With DFT (PBE), we obtain for YScAlN<sub>3</sub> [#12] a formation energy from the elements of -1.44 eV per atom.
Calculations on W<sub>3</sub>MoIr<sub>2</sub>Cu<sub>2</sub> [#6] with DFT (PBEsol) yield a formation energy from the elements of 0.05 eV per atom.
With TPSS, we obtain for TiTaC2 [P4/mmm] a formation energy from the elements of -0.91 eV per atom.
Calculations on SrSnO<sub>3</sub> [#74] with PBE+D3(BJ) (remark: doubtful: it includes the strain energy of another functional's geometry) yield a formation energy from the elements of -2.33 eV per atom.
With DFT (PBE), we obtain for Pb<sub>2</sub>BiVO<sub>6</sub> [#123] (remark: not the ground state) a formation energy from the elements of -1.34 eV per atom.
Calculations on HfSiO<sub>4</sub> [#166] with SCAN (remark: doubtful: it includes the strain energy of another functional's geometry) yield a formation energy from the elements of -3.16 eV per atom. When HfSiO4 (I41/amd) is measured, the formation enthalpy is -2050 kJ/mol, or -3.542 eV/atom (powder, 298 K, drop solution calorimetry).
With DFT (r2SCAN), we obtain for TiAl<sub>2</sub>NbCo<sub>8</sub> [#160] (remark: doubtful) a formation energy from the elements of -0.18 eV per atom.
With DFT (r2SCAN), we obtain for SnC [#186] (initial symmetry P63mc, configuration 2) a formation energy from the elements of 0.69 eV per atom.